With HSE06 hybrid DFT, we obtain for ZrTiAs (I4/mmm) an average volume per atom of 17.5 A^3/atom.
Calculations on Ca2RbCl5 (Immm) with r2SCAN+D3(BJ) yield an average volume per atom of 26.6 A^3/atom.
With AM05, we obtain for Sc2SiSe (R-3m) an average volume per atom of 19.8 A^3/atom.
Calculations on monoclinic wolframite scandium niobate (+2% isotropic strain within the (001) plane) with r2SCAN meta-GGA yield an average volume per atom of 11.9 A^3/atom.
Calculations on boron nitride (BN) (P-6m2) with rev-vdW-DF2 yield an average volume per atom of 8.9 A^3/atom. As measured, BN (F-43m) has a volume of 5.91 Å³/atom (diffraction).
Calculations on CrVB (Ima2) with PET-OMat-S (machine-learned potential) yield an average volume per atom of 10.0 A^3/atom.
Calculations on Ga2ZnInBa (F222) with HSE06 hybrid DFT yield an average volume per atom of 24.0 A^3/atom.
With r2SCAN+rVV10, we obtain for NiRuSc2 (P4/mmm) an average volume per atom of 15.8 A^3/atom.